Calculated properties

vdW-DF-C09 run on NiPt in P-6m2, +1.2% uniaxial strain along [0001] finished: volume per atom = 13.2 Å³/atom
DFT (PBEsol) run on cubic caesium lead bromide, +1% uniaxial strain along [110] finished: volume per atom = 40.8 Å³/atom; vs measured: unstrained CsPbBr3 (Pm-3m): volume 40.45 Å³/atom (diffraction)
DFT (PBE) run on Be3ZnSe4 in P-43m finished: volume per atom = 18.9 Å³/atom
rSCAN run on NaMoS3 in Pm-3m finished: volume per atom = 21.0 Å³/atom
PET-OMat-S (machine-learned potential) run on YSc2Ga2N5 in R-3m finished: volume per atom = 11.5 Å³/atom
MACE-MPA-0 (machine-learned potential) run on Pb2HfZrO6 in P4/mmm finished: volume per atom = 14.6 Å³/atom
revTPSS run on Ge7C in P3m1 finished: volume per atom = 20.4 Å³/atom
vdW-DF2 run on K5NaTe3 in P-62m finished: volume per atom = 43.8 Å³/atom